1. tetragonal hafnium dioxide in P4$_{2}$/nmc, Hf-site Te, site fraction 1/16: HSE06 computed widest gap in the density of states around E$_{F}$ 4.607 eV, computed gap between the highest occupied and lowest unoccupied levels 4.607 eV; vs measured: undoped HfO2 (phase not stated): band gap = 6.0 eV
2. Pb3O4 in P42/mbc: HSE06 computed widest gap in the density of states around E$_{F}$ 2.169 eV, computed gap between the highest occupied and lowest unoccupied levels 2.169 eV; vs measured: band gap = 2.14 eV (red lead)
3. monoclinic Mg$_{7}$ZnO$_{8}$ (magnesium zinc oxide) in Cm, neutral O vacancy (site 7 of 8), calculated in a cell of 32 atoms: r2SCAN+D3(BJ) computed widest gap in the density of states around E$_{F}$ 1.700 eV, computed gap between the highest occupied and lowest unoccupied levels 1.700 eV
4. WReS$_{4}$ (tungsten rhenium sulfide), nanosheet: HSE06 computed widest gap in the density of states around E$_{F}$ 0.722 eV, computed gap between the highest occupied and lowest unoccupied levels 0.543 eV
5. powellite (calcium molybdenum oxide), Ca-site Na, site fraction 1/8: HSE06 computed widest gap in the density of states around E$_{F}$ 4.529 eV, computed gap between the highest occupied and lowest unoccupied levels 0.000 eV, total spin moment m$_{s}$ of the cell 1 μ_B, maximum atom-resolved spin moment 0.097 μ_B; vs measured: undoped CaMoO4 (tetragonal scheelite, I41/a): band gap = 4.5 eV (single crystal, optical absorption)
6. chalcopyrite copper aluminum telluride, Cu-site Mo, site fraction 1/8: r²SCAN (remark: doubtful: a missing or small moment may come from starting with too little spin, or none) computed widest gap in the density of states around E$_{F}$ 0.326 eV, computed gap between the highest occupied and lowest unoccupied levels 0.000 eV; vs measured: undoped CuAlTe2 (I-42d): band gap = 2.18 eV (single crystal, 80 K, absorption edge from transmission and reflection)
7. triclinic CdGa$_{2}$Se$_{2}$Te$_{2}$ in P1: HSE06 computed widest gap in the density of states around E$_{F}$ 2.028 eV, computed gap between the highest occupied and lowest unoccupied levels 2.028 eV
8. trigonal GaAlAsSb in P3m1, Sb-site Se (next to 4 Ga), site fraction 1/9: HSE06 (remark: doubtful) computed widest gap in the density of states around E$_{F}$ 0.816 eV